MnCoPtNi6 (Cm) / r2SCAN meta-GGA (remark: doubtful: it includes the strain energy of another functional's geometry) / ΔH_mix relative to Co₂PtNi₆ (C2/m) and Mn₂PtNi₆ (C2/m): 2.708 meV atom⁻¹
rorisite (CaFCl) (P4/nmm), neutral Cl vacancy, under +1.2% of biaxial strain in the (001) plane, 24-atom cell / DFT-LDA (remark: doubtful: the run may have ended in a false, metastable or unconverged electronic or spin state) / cell spin magnetic moment: 0.000 Bohr magnetons / maximum site-projected spin moment: 0.000 Bohr magnetons
zircon-type LaO₄V, La-site Ta, substitution level 1/6 / r2SCAN meta-GGA / ΔE_sub: 5.42 eV
(1 1 0) HgMgTlY surface (F4̄3m), 12.7 Å thick / GGA-PBEsol / average distance from each atom to its closest neighbor: 3.074 Å / extent of the slab's atomic coordinates along the surface normal: 10.79 Å / shortest interatomic contact: 2.996 Å
Hf6IrSb2 (P31m), In substituting for Sb, 1 in 6 / HSE06 hybrid DFT / DOS within ~0.4 eV of EF: 0.509 states/eV per atom
HfZr3Ni4Au2 (Amm2) / PET-OMat-S (machine-learned potential) / bulk modulus B: 151 GPa
Ba₂LaO₆Ru (P1̄) / HSE06 hybrid DFT (remark: not the ground state) / theoretical largest energy gap near the Fermi level: 2.230 eV / theoretical HOMO-LUMO gap: 2.230 eV / maximum site-projected spin moment: 1.903 Bohr magnetons [measured: ordered moment 1.96 μB (powder, for Ru, neutron diffraction)]
La5NS4 (I4/mmm), (110) surface, 8.6 Å film / HISS / WF: 1.89 eV
AlC₃Mg₂Nb₆ (Cm) / HSE06 hybrid DFT / volume per atom: 15.2 Å³ per atom
(1 0 0) CTiV surface (I4̄m2), 8.2 Å thick / WC / WF: 3.44 eV
(1 1 0) Cu₂InMg surface (Fm3̄m), 6.6 Å thick / r2SCAN+SOC (remark: doubtful: it includes the strain energy of another functional's geometry) / γ_surf: 0.99 J m-2
Pt₃SSe₄Te (P3m1), neutral Te antisite on the Se site (site 4 of 4), 36-atom simulation cell / r2SCAN+D3(BJ) / average nearest-neighbor outward relaxation at the defect site: 0.041 Å / largest host-atom relaxation distance: 0.131 Å